Computed values

r²SCAN predicts that an atomically thin sheet of ordered Sn$_{0.5}$Ge$_{0.5}$O (uniaxial strain of +1.2% parallel to the shortest primitive vector) has a calculated energy gap of 3.29 eV.
rSCAN predicts that thallium arsenic selenide (Tl$_3$AsSe$_3$) (space group R3m, No. 160) (at the lattice parameters of Tl$_3$AsS$_3$) has an electron effective mass of 0.27 mₑ.
r²SCAN gives PbGeSi$_{14}$ (space group P$\bar{4}$2m, No. 111) a cell volume per atom of 21.3 Å³ per atom.
PBEsol gives cubic KTO (biaxially strained by -3% in the (001) plane) a strain energy of 39.94 meV atom⁻¹ and a mean biaxial stress (tension positive) of -18.09 GPa.
MACE-MPA-0 (machine-learned potential) predicts that InTiO3 (space group Pm-3m) has a B$_0$ of 215 GPa.
PBEsol predicts that niobium arsenide (NbAs) (space group I4$_1$md, No. 109) has a heat of formation of -0.74 eV per atom.
r²SCAN predicts that ordered Sc$_{0.8}$Al$_{0.2}$N (space group R$\bar{3}$m, No. 166) has a cell volume per atom of 10.8 Å³ per atom.
PBEsol predicts that La$_8$N$_4$O$_3$Se$_3$ (space group Pm, No. 6) has a harmonic average of the effective mass of holes over crystal directions of 1.201 mₑ.
PBE gives TaSbO$_5$ (space group Cmmm, No. 65) a cell length a of 7.538 Å, a b of 9.383 Å, a lattice parameter c of 7.528 Å, a density of 4.774 g cm⁻³, a mean nearest-neighbor separation of 1.920 Å and a d$_{min}$(Ta–first shell) of 1.891 Å.
optB88-vdW predicts that PtSTe (space group P$\bar{6}$m2, No. 187) (at the lattice parameters of WSTe) has a density of states N(E) averaged over approximately E$_F$ ± 0.2 eV of 0.682 states/eV per atom.
SevenNet-l3i5 (machine-learned potential) predicts that orthorhombic ordered Ba0.5Ca0.5SnO3 (space group Pmm2, No. 25) has a heat of formation of -2.13 eV per atom.
PBEsol gives cesium calcium hydride (CsCaH$_3$) (space group Pm$\bar{3}$m, No. 221) a harmonic average of the effective mass of holes over crystal directions of 0.782 mₑ.
LDA gives wurtzite cadmium selenide a Voigt–Reuss–Hill shear modulus of 16.07 GPa, an isotropic Young's modulus in the Voigt–Reuss–Hill (VRH) scheme of 43.98 GPa, an elastic constant C$_{11}$ of 77.98 GPa, an elastic constant C$_{12}$ of 47.47 GPa and an elastic constant C$_{13}$ of 40.42 GPa. Experimentally, it has a shear modulus of 15.3 GPa, a Young's modulus of 42 GPa, a C11 of 74.1 GPa (hexagonal, single crystal, 298 K), a C12 of 46.1 GPa and a C13 of 39.3 GPa (hexagonal, single crystal, constant electric field).
PBEsol predicts that Zn$_3$GeO$_4$ (space group Cm, No. 8) (under 2 GPa pressure) has a cell volume per atom of 12.4 Å³ per atom.
PBE predicts that VGaSr$_2$O$_6$ (space group Fm$\bar{3}$m, No. 225) has a heat of formation of -2.51 eV per atom.
LDA gives ordered Ge$_{0.125}$Si$_{0.875}$ (space group P$\bar{4}$3m, No. 215) (remark: doubtful: it includes the strain energy of another functional's geometry) a heat of formation of 0.01 eV per atom.
SCAN predicts that AuPd (space group R$\bar{3}$m, No. 166) (biaxially strained by +1% in the (0001) plane) has a calculated energy gap of 0.00 eV.
LDA+U predicts that nickel(II) oxide (NiO) (space group R$\bar{3}$m, No. 166) has a calculated energy gap of 3.64 eV. Experimentally, it has a band gap of 4.0 eV (powder, O K-edge x-ray emission and absorption).
MACE-MPA-0 (machine-learned potential) predicts that gallium phosphate (GaPO$_4$) (space group I$\bar{4}$, No. 82) has a B$_0$ of 24 GPa.
HSE06@PBE predicts that Ge$_2$HfSiN$_4$O$_2$ (space group P1, No. 1) (+1% strain applied along the [010] axis) has a calculated minimum direct band gap of 4.193 eV.
PBEsol predicts that Pt$_2$La$_2$O$_7$ (space group Fd$\bar{3}$m, No. 227) has a cell volume per atom of 13.1 Å³ per atom.
vdW-DF2 predicts that ZrZnH$_6$ (space group R$\bar{3}$m, No. 166) (under 20 GPa pressure) (remark: doubtful) has a density of states N(E) averaged over approximately E$_F$ ± 0.2 eV of 0.029 states/eV per atom.
PBEsol predicts that ordered Si$_{0.25}$Ge$_{0.75}$ (space group P$\bar{4}$m2, No. 115) (biaxially strained by +2.4% in the (001) plane) has a strain energy of 10.52 meV atom⁻¹ and a mean biaxial stress (tension positive) of 3.046 GPa.
LDA gives a sheet of Ge4P2BrCl (remark: doubtful) a conduction band minimum below the vacuum level of 4.46 eV.